Calculated properties

BeAg2TiSe4 (space group I-4), at 3 GPa / PBEsol+DMFT / max. long-lived d moment (PM state) 0.008 Bohr magnetons / maximum short-time (τ = 0) d-shell moment 1.493 Bohr magnetons
Al4SnSiSe2 (space group I-4) / r²SCAN / theoretical density 3.409 g/cm3 / average nearest-neighbor distance ⟨d$_{NN}$⟩ 2.486 Å / a-axis length 5.833 Å / cell length c 11.81 Å / average nearest-neighbor distance around Si (CN = 4) 2.435 Å / average nearest-neighbor distance around Sn (CN = 4) 2.597 Å
Bi1 Br6 K2 Li1 (space group #146) / GGA-PBEsol / formation energy per atom -1.4 eV atom⁻¹
Ge2 Ni1 Pt1 Zr2 (space group #160) / HSE / theoretical density 8.910 g/cm3 / average nearest-neighbor distance ⟨d$_{NN}$⟩ 2.556 Å / a-axis length 4.248 Å / cell length c 20.81 Å / average Zr-site bond length (first coordination sphere) 2.757 Å
Cd1 Pb3 Se4 (space group #12) / GGA-PBEsol (remark: doubtful) / average high-frequency dielectric constant 19.40 / zero-frequency electronic refractive index (directional average) 4.405
Au1 Ni2 W1 (space group #123), at the lattice parameters of WNi$_{2}$Cu / GGA-PBEsol / room-temperature resistivity 7 micro-ohm cm
Mg1 Rh1 Ti1 Tl1 (space group #216) / GGA-PBEsol / hole effective mass m$_{h}$* harmonically averaged over directions 0.858 m_e / shear modulus (VRH average) 20.31 GPa / Young's modulus (Voigt–Reuss–Hill average) 57.86 GPa / c$_{11}$ 133.6 GPa / c$_{12}$ 124.9 GPa
Nb2MoO8 (space group P1) / r²SCAN / volume per atom 14 Å³ per atom
9R-barium ruthenate (space group #166), uniaxial strain ∥ [0001]: +0.8% / r2SCAN+SOC / N(E) within ~0.4 eV of E$_{F}$ 0.579 states/eV per atom / strain-induced change in total energy 0.625 meV per atom / uniaxial stress (tension positive) 1.773 GPa
B1 C1 La4 Pd2 Zn2 (space group #139) / r²SCAN / N(E) within ~0.2 eV of E$_{F}$ 0.571 states/eV per atom / shear modulus (VRH average) 27.48 GPa / Young's modulus (Voigt–Reuss–Hill average) 73.31 GPa / c$_{11}$ 97.80 GPa / c$_{12}$ 67.71 GPa / c$_{13}$ 37.99 GPa
Al2 Ga3 N3 P2 (space group #160) / r2SCAN+SOC / N(E) within ~0.2 eV of E$_{F}$ 0.056 states/eV per atom
Ba2CaSnSe4 (space group P2/m) / GAM (remark: doubtful) / CBM effective mass 0.48 m_e
As1 Ga1 In4 Sb4 (space group #160) / HISS / volume per atom 32 Å³ per atom
Mo5 Ta3 (space group #69) / HSEsol / N(E) within ~0.2 eV of E$_{F}$ 0.398 states/eV per atom
Ba1 Ge2 O6 Sr1 (space group #225) / rigid-ion Morse (force field) / shear modulus (VRH average) 101.9 GPa / Young's modulus (Voigt–Reuss–Hill average) 260.1 GPa / Poisson's ratio (Voigt–Reuss–Hill average) 0.276 / polycrystalline longitudinal sound velocity 7.035 km/s / aggregate shear-wave velocity V$_{S}$ 3.912 km/s / Θ$_{D}$ (elastic) 572.5 K
Bi1 Ga1 O6 W1 (space group #149) / r2SCAN+D3(BJ) / computed band-gap energy 1.9 eV
Fe2 Mg1 O3 (space group #12), at 1.5 GPa / GGA-PBEsol (remark: not the ground state) / magnetic moment 0.0 μ_B/atom
Hf3CuZn2 (space group P4/mmm) / MACE-MPA-0 (machine-learned potential) / formation energy per atom -0.2 eV atom⁻¹
Br1 I2 K2 Li1 (space group #71) / r²SCAN (remark: without LO-TO splitting) / highest-frequency Γ mode without LO–TO splitting 203 cm⁻¹
Br1 Cl3 Fr6 H2 (space group #8), biaxial ε$_{∥}$ = +1.5%, (100) plane / GGA-PBEsol / lowest ω$_{opt}$(Γ) (< 0 if imaginary) 21.55 cm⁻¹ / average high-frequency dielectric constant 2.875 / zero-frequency electronic refractive index (directional average) 1.696
NaC2O2 (space group C2/m) / r²SCAN / K$_{0}$ 34 GPa
Si7 Sn3 (space group #119), uniaxial strain ∥ [110]: -3% / vdW-DF-cx (remark: doubtful: the average over energy may be far from the value at the Fermi level itself, and can even change the other way) / N(E) within ~0.2 eV of E$_{F}$ 0.154 states/eV per atom
Cd3 Se1 Te5 Zn3 (space group #156) / r²SCAN (remark: doubtful) / average lattice thermal conductivity at 300 K 2.488 W/(m·K) / lattice thermal conductivity κ$_{L}$ along c at 300 K 2.304 W/(m·K) / mean κ$_{lat}$ of the monoisotopic crystal at T = 300 K 2.520 W/(m·K)
monoclinic Cu$_{2}$SiS$_{3}$, under biaxial strain of +3% in the (001) plane, other dimensions fixed / HSE / computed minimum vertical band gap 2.270 eV [observed: unstrained Cu2SiS3 (Cc): band gap 2.56 eV (powder)]
Bi1 K1 Li2 (space group #166) / TASK / CBM effective mass 0.24 m_e
Cd5 S4 Se1 (space group #160), at 4 GPa / HSE / ΔV/V$_{0}$ -5.910 %
Ga1 Hf1 Mg1 Rh1 (space group #216) / DFT-LDA / formation energy per atom -0.5 eV atom⁻¹
K3F2Br (space group Immm), +4.5% uniaxial strain along [100], other dimensions held / r2SCAN+rVV10 / computed band-gap energy 5.2 eV
Co4 Si4 Ta1 Zr1 (space group #65) / DFT-LDA (remark: doubtful: it includes the strain energy of another functional's geometry) / enthalpy of mixing ΔH$_{mix}$ from the I4/mmm end members Co$_{2}$ZrSi$_{2}$ and Co$_{2}$TaSi$_{2}$ 0.247 meV per atom
Ta4RhCu (space group Cmmm) / HSE / formation energy per atom -0.1 eV atom⁻¹
Al1 N2 V4 Zn1 (space group #187) / PET-OMat-S (machine-learned potential) / K$_{0}$ 154 GPa
Ge2 Hf1 O8 Ti1 (space group #82) / vdW-DF3-opt1 / volume per atom 10 Å³ per atom